formula, symmetry, system, measured, theory, remark, result
ZrNbV4, F-43m, -1% uniaxial strain along [111], -, r²SCAN, -, theoretical band gap Eg 0.00 eV
Mg4P2O, I4/mmm, -, -, WC, -, theoretical smallest direct gap 1.826 eV
V₆Pd₂CuAu, "Amm2, orthorhombic", uniaxially strained by -1% along [001], -, r²SCAN, -, a 4.286 angstrom; cell parameter along the b axis 4.289 angstrom; c lattice constant 15.02 angstrom; density ρ 9.373 g/cm3; average nearest-neighbor distance 2.572 angstrom; shortest Cu–neighbor distance in the first coordination shell 2.639 angstrom
Na6S2Se, I4/mmm, -, -, r²SCAN+D3(BJ), doubtful: it includes the strain energy of another functional's geometry, E_f -1.32 eV per atom
CaScPt₂Zn, "I4̄m2, tetragonal", -, -, r²SCAN, -, ρλ along the c-axis 14.25 10⁻¹⁶ Ω m²
Ca₃PbS₄, "P4/mmm, tetragonal", -, -, PBEsol, doubtful, mean electronic dielectric constant ε∞ 7.873; orientationally averaged refractive index in the long-wavelength limit 2.806
SbS2, C2/m, +0.5% biaxial strain in the (001) plane, -, PET-MAD-S 1.6+D3(BJ) (machine-learned potential), without LO-TO splitting, ω_max(Γ) 491 cm^-1
BiSBr, P21/m, +0.8% biaxial strain in the (100) plane, unstrained BiSBr (Pnma): highest zone-centre phonon = 286.7 cm⁻¹ (Raman spectroscopy), HSE06+D3, without LO-TO splitting, ω_max(Γ) 283 cm^-1